ZrPdCoSi₂ (space group C2) | GAM (remark: doubtful: it includes the strain energy of another functional's geometry) | E_form -0.81 eV atom⁻¹
Rb₂SCl₄ (space group I4/mmm) | HSE06 | E_form -1.19 eV atom⁻¹
LiYI4 (space group P-1) | rev-vdW-DF2 | E_form -1.67 eV atom⁻¹
YTaO4 (space group Cmc21) | BEEF-vdW (remark: doubtful: it includes the strain energy of another functional's geometry) | E_form -3.25 eV atom⁻¹; vs experiment: YTaO4 (M' monoclinic, P2/c): formation enthalpy -2067 kJ/mol (powder, 298 K, oxide melt solution calorimetry with literature oxide enthalpies)
TiAgTe₂ (space group Cm) | GGA-PBEsol | E_form -0.40 eV atom⁻¹
K₂SCl₄Br₂ (space group I4/mmm) | SCAN (remark: doubtful: it includes the strain energy of another functional's geometry) | E_form -1.12 eV atom⁻¹
Pt₂Hf₂Se₇Te (space group P3m1) | r2SCAN+rVV10 (remark: doubtful: it includes the strain energy of another functional's geometry) | E_form -0.98 eV atom⁻¹
Sn₂MgCl₆ (space group C2/m) | HSE06 (remark: doubtful: it includes the strain energy of another functional's geometry) | E_form -1.30 eV atom⁻¹
Pt₂Hf₂SSe₇ (space group P3m1) | vdW-DF3-opt2 (remark: doubtful: it includes the strain energy of another functional's geometry) | E_form -0.91 eV atom⁻¹
SnSc₂MgO₆ (space group P6̄m2) | SevenNet-0 (machine-learned potential) | E_form -2.67 eV atom⁻¹
Zr₂SnTe₃Se₃ (space group P3m1) | HSE06+D3(BJ) (remark: doubtful: it includes the strain energy of another functional's geometry) | E_form -0.93 eV atom⁻¹
Ag₂MgCaCs₂S₄ (space group C222) | r²SCAN | E_form -1.29 eV atom⁻¹
V₂Ni₂Si₃Ge (space group P4mm) | r²SCAN | E_form -0.19 eV atom⁻¹
SnY₄Mg₃ (space group R3̄m) | GGA-PBEsol | E_form -0.31 eV atom⁻¹
BiGaIn₆ (space group P4/mmm) | optPBE-vdW (remark: doubtful: it includes the strain energy of another functional's geometry) | E_form 0.03 eV atom⁻¹
Cu₂SrBa₃O₆ (space group C2) | r²SCAN | E_form -2.24 eV atom⁻¹